rhombohedral BaPdZn2 [R-3m] (ε_biax = +1.2% in the (0001) plane) was studied in HSE06, where its volume equals 25.2 Å³/atom.
tetragonal BaHfN2 [P4/nmm] was studied in optB88-vdW, where its volume equals 17.9 Å³/atom.
Within PBEsol, tetragonal SnCaF4 [P4/mmm] is found to have a volume of 14.7 Å³/atom.
trigonal Ru2Ni [P-3m1] (ε_biax = +0.8% in the (0001) plane) was studied in r²SCAN, where its volume equals 12.9 Å³/atom.
Sc3Se2SF3 [R32] was studied in PBEsol, where its volume equals 14.9 Å³/atom.
trigonal Al8N5P3 [P3m1] was studied in PBEsol, where its volume equals 13.6 Å³/atom.
rhombohedral Mn5Al2 [R-3m] was studied in PBEsol (remark: doubtful), where its volume equals 11.3 Å³/atom.
Within rVV10, rhombohedral Ge2O3 [R-3] is found to have a volume of 13.8 Å³/atom.
CoRu3 [P4/mmm] was studied in HSE06, where its volume equals 12.5 Å³/atom.
Within PBEsol, NaK2F3 [I4/mmm] is found to have a volume of 16.9 Å³/atom.
rhombohedral BaSrPdSi [R3m] was studied in r²SCAN, where its volume equals 35.7 Å³/atom.
trigonal AsSeCl [P3m1] (at 2 GPa) was studied in LDA, where its volume equals 21.5 Å³/atom.
BeZn3S4 [P-43m] (+1.6% uniaxial strain along [001]) was studied in LDA, where its volume equals 17.4 Å³/atom.
orthorhombic InCu [Cmcm] was studied in PBEsol, where its volume equals 17.1 Å³/atom.
Within vdW-DF-C09, NaLuPo2 [R-3m] is found to have a volume of 32.0 Å³/atom.
trigonal CsScGeBr6 [P312] (at 4 GPa) was studied in SevenNet-0 (machine-learned potential), where its volume equals 32.2 Å³/atom.
trigonal ZrNbCGa [P-3m1] was studied in PET-MAD-S 1.6 (machine-learned potential), where its volume equals 15.7 Å³/atom.
Within optB88-vdW, orthorhombic Cs2H2FBr3 [Fmm2] is found to have a volume of 29.4 Å³/atom.
rhombohedral InGa4Al3As8 [R3m] was studied in r²SCAN, where its volume equals 23.5 Å³/atom.
Within GFN1-xTB (tight binding), trigonal ordered In0.5Ga0.5P [P3m1] is found to have a volume of 24.1 Å³/atom.
rhombohedral Ba3SiSeS3O [R3m] was studied in PBEsol, where its volume equals 27.8 Å³/atom.
orthorhombic ordered Cd0.75Zn0.25Te [Amm2] (-1.5% [100] uniaxial strain) was studied in bond-order (force field), where its volume equals 32.1 Å³/atom.
MgAlIn2 [I-4m2] (+1.5% biaxial strain in the (001) plane) was studied in TM, where its volume equals 21.5 Å³/atom.
In experiments on LaCrO3 (R-3c), the volume is 11.79 Å³/atom (diffraction). rhombohedral perovskite LaCrO3 was studied in HSE06 (remark: not the ground state), where its volume equals 11.7 Å³/atom.